Computed values

According to DFT (PBEsol), Mn2CoFe3 (P-3m1) has a net magnetic moment μ of 1.77 Bohr magnetons per atom.
According to HISS, the (100) CdHg2Te3 surface (I-4m2) (6.9 Å film) (remark: doubtful: it includes the strain energy of another functional's geometry) has a surface formation energy of 0.22 J m-2.
At the DFT (r2SCAN) level, a La atom occupying an Y lattice site (La_Y) in CaYIn6 (P4/mmm) (1 in 4) shows a substitution energy E_sub of -0.16 eV.
According to DFT (r2SCAN), Ni3Sn (I4/mmm) has an enthalpy of formation of -0.11 eV atom⁻¹. In the lab, Ni3Sn (P63/mmc) shows a formation enthalpy of -93.8 kJ/mol, or -0.243 eV per atom.
According to DFT (PBEsol), the (100) surface of ZrVAg (P4/nmm) (10.7 Å film) has a surface formation energy of 1.96 J m-2.
At the DFT (PBEsol) level, the (110) surface of Fe5Pt2Pd2Ni (P4mm) (7.5 Å film) shows a workfunction of 4.87 eV.
According to hybrid DFT (HSE06), MgHf2Ni2 (P4/mbm) has a mean density of states in a window of roughly ±0.2 eV centred on EF of 0.488 states/eV per atom.
At the DFT (r2SCAN) level, KInGe2O6 (C2/c) shows an enthalpy of formation of -1.91 eV atom⁻¹.
At the DFT (PBEsol) level, a Si atom occupying a B lattice site (Si_B) (site 2 of 2) in LiZnBO3 (P-1) (1 in 8) shows a substitution energy E_sub of 1.33 eV.
At the hybrid DFT (HSE06) level, the (10-10) surface of TiCoAl (P63/mmc) (7.2 Å film) shows a calculated bandgap of 0.00 eV.
At the rigid-ion Morse (force field) level, Mg3MnO4 (I4/mmm) (remark: not the ground state) shows a C44 of 96.75 GPa, a Hill-averaged Poisson ratio of 0.250, a longitudinal wave velocity of the polycrystalline aggregate of 8.377 km s⁻¹, a polycrystalline shear wave velocity of 4.836 km s⁻¹ and a Debye temperature (elastic) of 745.0 K.
According to WC, a neutral Fe vacancy in YFeSi (P4/nmm) (24-atom cell) has a mean density of states in a window of roughly ±0.4 eV centred on EF of 0.889 states/eV per atom.
At the DFT (r2SCAN) level, a film, in (110) orientation, of MgYPdAu (about 12 Å thick, with Zn for the outermost Au) shows a workfunction of 3.39 eV.
According to r2SCAN+SOC, the neutral Ga vacancy (V_Ga) in NbZn2Ga (P4/mmm) (32-atom cell) has a mean density of states in a window of roughly ±0.4 eV centred on EF of 0.269 states/eV per atom.
According to vdW-DF3-opt1, V6SnGe (Pm-3) has a mean density of states in a window of roughly ±0.4 eV centred on EF of 1.347 states/eV per atom.
According to AM05, the neutral Ni vacancy (V_Ni) (site 1 of 2) in CuNi2GeO6 (R3) (40-atom cell, from the pure elements) (remark: doubtful: it includes the strain energy of another functional's geometry) has a formation enthalpy of 2.43 eV.
At the hybrid DFT (HSE06) level, the (010) surface of Ag5Cu (Amm2) (5.6 Å film) (remark: doubtful: it includes the strain energy of another functional's geometry) shows a surface formation energy of 0.95 J m-2.
At the HISS level, K2CdGeO4 (I-4) shows a calculated Eg^dir of 4.909 eV.
According to hybrid DFT (HSE06), S substituting for Te (site 3 of 3) in Ba2MnTe3 (Pnma) (1 in 24) (remark: not the ground state) has a calculated largest energy gap near the Fermi level of 1.871 eV, a calculated energy gap between occupied and unoccupied states of 1.871 eV, a total magnetic moment per cell of 40 μ_B and a max. atomic spin moment ms of 4.601 μ_B.
At the SCAN+rVV10 level, a (100) film of MgScZr (about 8 Å thick, with Cd for the outermost Mg) shows a mean density of states in a window of roughly ±0.2 eV centred on EF of 0.920 states/eV per atom.
According to hybrid DFT (HSE06), Ti3Ir2Zn3 (P-62m) (remark: doubtful: it includes the strain energy of another functional's geometry) has an enthalpy of formation of -0.60 eV atom⁻¹.
According to DFT (r2SCAN), a neutral Zr vacancy in LaZrAs (P4/nmm) (24-atom cell) has a mean radial shift ⟨Δr⟩ of the defect's first neighbours (negative if inward) of -0.048 Å and a max. displacement of host atoms of 0.248 Å.
At the r2SCAN+SOC level, the (100) surface of MgRu2Sn2 (P4/mbm) (11.2 Å film) shows a mean density of states in a window of roughly ±0.2 eV centred on EF of 0.608 states/eV per atom.
According to hybrid DFT (HSE06), an In atom occupying a Cd lattice site (In_Cd) in Rb4CdZnSn2 (C2/m) (16.7% In) has a calculated largest energy gap near the Fermi level of 0.435 eV and a calculated energy gap between occupied and unoccupied states of 0.000 eV.
At the SCAN level, Ta substituting for Bi in Bi4Ge3O12 (I-43d) (1 in 8) (remark: doubtful: the run may have ended in a false, metastable or unconverged electronic or spin state) shows a total magnetic moment per cell of 0.000 μ_B and a max. atomic spin moment ms of 0.000 μ_B.
According to DFT (r2SCAN), the neutral Ta vacancy (V_Ta) (site 2 of 2) in LaAlTa2O8 (Cm) (48-atom cell) has a mean radial shift ⟨Δr⟩ of the defect's first neighbours (negative if inward) of -0.135 Å and a max. displacement of host atoms of 1.561 Å.
According to hybrid DFT (HSE06), a K atom occupying a Cs lattice site (K_Cs) (next to 6 Br) in Cs5AgBr4 (I4/mmm) (10% K) has a calculated largest energy gap near the Fermi level of 1.997 eV and a calculated energy gap between occupied and unoccupied states of 1.997 eV.
At the HISS level, the (010) Zr6IrCu5 surface (Cmmm) (20.4 Å film) (remark: doubtful: it includes the strain energy of another functional's geometry) shows a surface formation energy of 1.81 J m-2.
According to DFT (r2SCAN), neutral O in an interstitial position (O_i) in Ti2FeIr (Fm-3m) (32-atom cell) has a mean density of states in a window of roughly ±0.4 eV centred on EF of 0.525 states/eV per atom, an electron spin polarization in an energy window around EF of 30.47 %, a total magnetic moment per cell of 7.415 μ_B and a max. atomic spin moment ms of 1.994 μ_B.
At the hybrid DFT (HSE06) level, Sn4Ge10SiC (P1) (remark: doubtful: it includes the strain energy of another functional's geometry) shows an energy of mixing ΔE_mix (reference states: Sn2Ge5Si and Sn2Ge5C, both in space group Cm) of 10.09 meV/atom.
According to SevenNet-l3i5 (machine-learned potential), the (11-20) BaRhO6I surface (P312) (5.2 Å film) has a surface formation energy of 0.45 J m-2.
At the optB86b-vdW level, neutral C in an interstitial position (C_i) in Y3IrAl3SnGe (P3) (27-atom cell, from the pure elements) (remark: doubtful: it includes the strain energy of another functional's geometry) shows a formation enthalpy of 1.36 eV.